Rb3Cl2Br (space group P-6m2) by DFT (PBE) → theoretical smallest direct gap 4.227 eV
beta-NaS (space group P63/mmc) by HSE06 hybrid DFT → theoretical smallest direct gap 2.367 eV
rhombohedral Al8C4S3O (space group R3m, No. 160) by HSE06@PBE → theoretical smallest direct gap 1.283 eV
Mg2Zn3O5 (space group Imm2), -2.25% biaxial strain in the (001) plane, other dimensions held by DFT-LDA → theoretical smallest direct gap 1.880 eV [observed: Zn0.6Mg0.4O (alloy, wurtzite, P63mc): optical gap 4.35 eV (film, 298 K, direct-gap plot, excitonic edge, barrier layer, optical transmittance)]
AlLuO3 (space group P3m1) by GW (G₀W₀@PBE) (remark: doubtful) → theoretical smallest direct gap 1.841 eV
BiPb2TaO6 (space group C2/m) by DFT (PBEsol) → theoretical smallest direct gap 2.098 eV
tetragonal SrCaTi2O6 (space group P4/mmm, No. 123), keeping the BaCaTi2O6 lattice by DFT (PBE) → theoretical smallest direct gap 1.885 eV
Li2MgZrO4 (space group I-4m2), -0.8% uniaxial strain along [001] by PBE0 → theoretical smallest direct gap 5.677 eV
rock-salt BaO (space group Fm-3m) by GW (G₀W₀@PBE) → theoretical smallest direct gap 3.114 eV [observed: smallest direct gap 3.98 eV (NaCl type, single crystal, 2 K, direct gap at X point)]
MgZnO2 (space group P3m1), +1.5% shear strain between [1-100] and [11-20] by HSE06@PBE → theoretical smallest direct gap 3.441 eV [observed: MgZnO2 (alloy, P63mc): band gap 4.5 eV (film)]
cubic perovskite calcium hafnate (space group Pm-3m, No. 221), at 2 gigapascals by HSE06@PBE → theoretical smallest direct gap 5.750 eV
orthorhombic SnGa2O4 (space group Ama2, No. 40) by HSE06@PBE → theoretical smallest direct gap 4.103 eV